r2SCAN+U gives Ba2FeTaO6 in Fm-3m a ΔH_f of -3.00 eV per atom.
Experiment gives V6O13 (C2/m) a formation enthalpy of -1062 kcal/mol (298 K). r2SCAN+U gives monoclinic hexavanadium tridecaoxide (V6O13) in C2/m a ΔH_f of -2.40 eV per atom.
r2SCAN+rVV10 predicts that orthorhombic BaIn2Te4 in Cccm has a ΔH_f of -0.96 eV per atom.
r²SCAN gives tetragonal BaCr2As2 in I4/mmm a ΔH_f of -0.74 eV per atom.
r²SCAN predicts that trigonal GaAlN2 in P3m1 has a ΔH_f of -1.13 eV per atom.
r²SCAN gives rhombohedral CuTaF6 in R-3 a ΔH_f of -2.91 eV per atom.
r2SCAN+rVV10 predicts that Sr4Se3S in R-3m has a ΔH_f of -2.41 eV per atom.
r²SCAN predicts that SrDy2Al2O7 in I4/mmm has a ΔH_f of -3.58 eV per atom.
r²SCAN predicts that Ba2LaSbO6 in Pn-3 has a ΔH_f of -2.86 eV per atom.
r²SCAN predicts that trigonal Ba3SrTa2O9 in P-3m1 has a ΔH_f of -3.27 eV per atom.
r2SCAN+U gives rhombohedral NiMoF6 in R-3 a ΔH_f of -2.58 eV per atom.
When LiBr·H2O (Cmcm) is measured, the formation enthalpy is -1.373 eV/atom (powder, 298.15 K, National Bureau of Standards evaluation of thermochemical measurements). r²SCAN gives orthorhombic LiBr·H2O in Cmcm a ΔH_f of -1.36 eV per atom.